First-principles data

RuNiCuAl (P4mm) was studied in PBEsol (remark: without LO-TO splitting), where its maximum zone-center phonon frequency (no LO-TO splitting) equals 334 cm^-1.
In4Al2P3N3 (Cm) was studied in PET-OMat-S (machine-learned potential) (remark: without LO-TO splitting), where its maximum zone-center phonon frequency (no LO-TO splitting) equals 498 cm^-1.
HgZnS2 (P3m1) was studied in LDA (remark: without LO-TO splitting), where its maximum zone-center phonon frequency (no LO-TO splitting) equals 338 cm^-1.
Within PBE+D3(BJ), Ga2AlSb3 (Imm2) (P = 6 GPa) (remark: without LO-TO splitting) is found to have a maximum zone-center phonon frequency (no LO-TO splitting) of 353 cm^-1.
CrNiTe2 (P-3m1) was studied in SevenNet-l3i5 (machine-learned potential) (remark: without LO-TO splitting), where its maximum zone-center phonon frequency (no LO-TO splitting) equals 177 cm^-1.
ZrBeSi (P6_3/mmc) (-1% isotropic strain within the (11-20) plane) was studied in PET-MAD-S 1.6 (machine-learned potential) (remark: without LO-TO splitting), where its maximum zone-center phonon frequency (no LO-TO splitting) equals 707 cm^-1.
Within PET-OMat-S (machine-learned potential), In2AlAs3 (I-4m2) (-1.2% isotropic strain within the (110) plane) (remark: without LO-TO splitting) is found to have a maximum zone-center phonon frequency (no LO-TO splitting) of 334 cm^-1.
Within PET-OMat-S+D3(BJ) (machine-learned potential), ZrSiTe (P4/nmm) (+0.5% isotropic strain within the (100) plane) (remark: without LO-TO splitting) is found to have a maximum zone-center phonon frequency (no LO-TO splitting) of 345 cm^-1.
Janus SnSSe (P3m1) was studied in PBE+D3(BJ) (remark: without LO-TO splitting), where its maximum zone-center phonon frequency (no LO-TO splitting) equals 306 cm^-1.
Within PBE, NiMo (P4/mmm) (remark: without LO-TO splitting) is found to have a maximum zone-center phonon frequency (no LO-TO splitting) of 234 cm^-1.
CsTlIF2 (Imm2) was studied in PBE (remark: without LO-TO splitting), where its maximum zone-center phonon frequency (no LO-TO splitting) equals 324 cm^-1.
Within AM05, rock salt NaBr (Fm-3m) (-3.6% isotropic strain within the (001) plane) (remark: without LO-TO splitting) is found to have a maximum zone-center phonon frequency (no LO-TO splitting) of 165 cm^-1. In the lab, NaBr (Fm-3m) shows a highest zone-centre phonon of 135 cm⁻¹ (film, far-infrared transmission).
Within LDA, YSc2N3 (Immm) (remark: without LO-TO splitting) is found to have a maximum zone-center phonon frequency (no LO-TO splitting) of 562 cm^-1.
Within MACE-MPA-0 (machine-learned potential), InGaN2 (P3m1) (-4.5% uniaxial strain parallel to [1-100]) (remark: without LO-TO splitting) is found to have a maximum zone-center phonon frequency (no LO-TO splitting) of 645 cm^-1.
Within PBEsol, MoP (P-6m2) (at 10 GPa) (remark: without LO-TO splitting) is found to have a maximum zone-center phonon frequency (no LO-TO splitting) of 442 cm^-1. Measurements on MoP (P-6m2) at ambient pressure find a highest zone-centre phonon of 409 cm⁻¹ (single crystal, Raman at room temperature).
Within PBE, AuZr2 (I4/mmm) (remark: without LO-TO splitting) is found to have a maximum zone-center phonon frequency (no LO-TO splitting) of 210 cm^-1.
Within r2SCAN, SnGe3 (Cmcm) (remark: without LO-TO splitting) is found to have a maximum zone-center phonon frequency (no LO-TO splitting) of 268 cm^-1.
La2Cl3I3 (Amm2) (-1.5% uniaxial strain parallel to [100]) was studied in PBE+D3(BJ) (remark: without LO-TO splitting), where its maximum zone-center phonon frequency (no LO-TO splitting) equals 211 cm^-1.
Within PET-MAD-S 1.6 (machine-learned potential), Ca3AsI3 (Pm-3m) (remark: without LO-TO splitting) is found to have a maximum zone-center phonon frequency (no LO-TO splitting) of 180 cm^-1.
Within PBEsol+D3(BJ)-ATM, KLaHf2O6 (P4/mmm) (P = 3 GPa) (remark: without LO-TO splitting) is found to have a maximum zone-center phonon frequency (no LO-TO splitting) of 811 cm^-1.
Within PET-OMat-S+D3(BJ) (machine-learned potential), In2Ga2SSe3 (P3m1) (+4.5% biaxial strain in the (0001) plane, other dimensions held) (remark: without LO-TO splitting) is found to have a maximum zone-center phonon frequency (no LO-TO splitting) of 259 cm^-1.
Within PET-OMAD-S (machine-learned potential), NaNbS2 (P6_3/mmc) (remark: without LO-TO splitting) is found to have a maximum zone-center phonon frequency (no LO-TO splitting) of 398 cm^-1.
SnSiO3 (Cm) was studied in SevenNet-l3i5+D3(BJ) (machine-learned potential) (remark: without LO-TO splitting), where its maximum zone-center phonon frequency (no LO-TO splitting) equals 1043 cm^-1.
Within MACE-MPA-0 (machine-learned potential), ScAlO3 (R3c) (remark: without LO-TO splitting) is found to have a maximum zone-center phonon frequency (no LO-TO splitting) of 694 cm^-1.
Within PBEsol, rock salt SrTe (Fm-3m) (remark: without LO-TO splitting) is found to have a maximum zone-center phonon frequency (no LO-TO splitting) of 123 cm^-1.
Within SevenNet-l3i5 (machine-learned potential), Pb3GeO5 (I4/mcm) (remark: without LO-TO splitting) is found to have a maximum zone-center phonon frequency (no LO-TO splitting) of 699 cm^-1.
Within PBE+D3(BJ), BiAlO3 (P4mm) (remark: without LO-TO splitting) is found to have a maximum zone-center phonon frequency (no LO-TO splitting) of 674 cm^-1.
TaCo2Al (P4/mmm) was studied in SevenNet-0 (machine-learned potential) (remark: without LO-TO splitting), where its maximum zone-center phonon frequency (no LO-TO splitting) equals 244 cm^-1.
γ-CuBr (F-43m) was studied in r2SCAN (remark: without LO-TO splitting), where its maximum zone-center phonon frequency (no LO-TO splitting) equals 136 cm^-1. In experiments on it, the highest zone-centre phonon is 135 cm⁻¹ (77 K, inelastic neutron scattering).
Within SevenNet-0 (machine-learned potential), Sn2ZrTiO6 (I4mm) (remark: without LO-TO splitting) is found to have a maximum zone-center phonon frequency (no LO-TO splitting) of 800 cm^-1.
Within PBEsol, Ga2AlAs3 (P3m1) (remark: without LO-TO splitting) is found to have a maximum zone-center phonon frequency (no LO-TO splitting) of 363 cm^-1.
Within PET-MAD-S 1.6 (machine-learned potential), Co2GaAl (P4/mmm) (+1% isotropic strain within the (110) plane) (remark: without LO-TO splitting) is found to have a maximum zone-center phonon frequency (no LO-TO splitting) of 376 cm^-1.